crystal & symmetry & case & method & remark & result & lab value \\
\hline
ScIn2AlN4 & P3m1 & - & PET-MAD-S 1.6 (machine-learned potential) & - & elastic stiffness constant C44 54.74 GPa; Hill-averaged Poisson ratio 0.324; longitudinal wave velocity of the polycrystalline aggregate 6.613 km/s; vt (polycrystal) 3.375 km/s; Debye temperature from elastic constants 467.4 K & - \\
beta-GaS & - & (0001) plane strained biaxially by +2% & MACE-MPA-0+D3(BJ) (machine-learned potential) & - & volume 23.0 A^3/atom & unstrained GaS (P63/mmc): volume 21.57 Å³/atom (diffraction) \\
Fe3Pt2Ni3 & Pmmm & +0.5% biaxial strain in the (010) plane & GGA-PBE & - & density of states N(E) averaged over approximately EF ± 0.2 eV 0.649 states/eV per atom; spin polarization near the Fermi level -47.05 %; largest local magnetic moment (spin contribution) 2.950 Bohr magnetons & - \\
AsInNSb & P3m1, no. 156 & at the lattice parameters of InGaNAs & r²SCAN & - & density of states N(E) averaged over approximately EF ± 0.2 eV 0.271 states/eV per atom & - \\
MoSe2Te2W & P3m1, no. 156 & under +6.75% shear between [11-20] and [0001] & GLLB-SC & - & harmonic mean of the directional hole effective masses 1.066 m₀ & - \\
BrPRb4 & P-6m2, no. 187 & - & PET-MAD-S 1.6 (machine-learned potential) & without LO-TO splitting & top zone-centre optical mode 153 cm^-1 & - \\
CuTiPSb & P3m1 & at 2 GPa & rSCAN & - & density of states N(E) averaged over approximately EF ± 0.2 eV 0.368 states/eV per atom; ⟨vF⟩ 5.951 10⁵ m/s & - \\
KScZr2O6 & Amm2 & - & GGA-PBEsol & - & volume 14.0 A^3/atom & - \\